First-principles data

## WTiS₄ (tungsten titanium sulfide) (Imma)
PET-MAD-S 1.6 (machine-learned potential) results
atomic volume: 18.6 Å³/atom

## HfZrNbN₃ (hafnium zirconium niobium nitride) (I4mm)
SevenNet-l3i5 (machine-learned potential) results
atomic volume: 11.7 Å³/atom

## Ge₂SiC (P4̄m2), +2% (001) biaxial strain
PET-MAD-S 1.6 (machine-learned potential) results
atomic volume: 16.8 Å³/atom

## Ag2In4Sn (I4mm)
DFT-PBEsol results
atomic volume: 22.8 Å³/atom

## PbSi₇C₈ (P3m1)
GFN1-xTB (tight binding) results
atomic volume: 11.9 Å³/atom

## Ta₂CN (P4/nmm), +2% (100) biaxial strain
WC results
atomic volume: 11.1 Å³/atom

## copper monoxide (CuO) (P6₃mc)
MACE-MPA-0 (machine-learned potential) results
atomic volume: 11.5 Å³/atom
lab value: CuO (C2/c): volume 10.13 Å³/atom (diffraction)

## Pb₂ZrSnO₆ (lead zirconium tin oxide) (Amm2)
PET-OMAD-S (machine-learned potential) results
atomic volume: 14.1 Å³/atom

## Hf₃SiO₈ (Immm), -2.25% (100) biaxial strain
LAK results
atomic volume: 11.0 Å³/atom

## InCrO₃ (indium chromium oxide) (Pna2₁), ferromagnetic configuration
DFT-PBE results
atomic volume: 10.9 Å³/atom

## intermetallic AgCuZn₂ (P4/mmm)
DFT-PBEsol results
atomic volume: 13.6 Å³/atom

## In₃PAsBi (Pm), -1.6% (001) biaxial strain
DFT-PBE results
atomic volume: 31.0 Å³/atom